First-principles data

crystal & space group & system & functional & remark & result & experimental value \\
\hline
InGeP & P6$_3$mc & -4.5% biaxial strain in the (11-20) plane & DFT-PBEsol & - & R at 589 nm 70.20 %; n at 589 nm 3.163; n at 193 nm 0.584; optical extinction coefficient at a wavelength of 193 nm 2.381 & - \\
Co$_2$Rh$_2$NiAg & Amm2 & - & DFT (r2SCAN) & - & N(E) within ~0.2 eV of E$_F$ 0.708 states/eV per atom; spin polarization ratio near the Fermi energy -53.09 %; maximum atom-resolved spin moment 2.128 μ_B & - \\
Ag4Co & Ibam & +1.5% uniaxial strain along [100] & DFT-PBEsol & - & calculated energy band gap 0.00 eV & - \\
Fe2Ir5 & Immm & - & DFT-PBEsol & not the ground state & N(E) within ~0.2 eV of E$_F$ 1.040 states/eV per atom; spin polarization ratio near the Fermi energy -7.55 %; maximum atom-resolved spin moment 2.133 μ_B & - \\
PbHg$_3$SSe$_3$ & P3m1 & - & DFT (r2SCAN) & - & calculated energy band gap 0.30 eV & - \\
rutile-type ZrO$_2$ & P4$_2$/mnm & - & GLLB-SC & - & calculated energy band gap 6.75 eV & ZrO2 (P21/c): band gap = 5.5 eV \\
RbAg$_2$AuS$_2$ & C2/c & - & hybrid DFT (HSE06) & - & crystallographic density D$_x$ 5.031 g/cm³; mean NN distance 2.572 Å; a 10.27 Å; b lattice parameter 6.046 Å; unit-cell parameter c 11.96 Å; cell angle beta (conventional cell) 90.56 ° & - \\
Ca$_3$N$_2$ & P-3m1 & - & B3PW91 & - & calculated energy band gap 3.23 eV & Ca3N2 (α, anti-bixbyite, Ia-3): band gap = 1.55 eV \\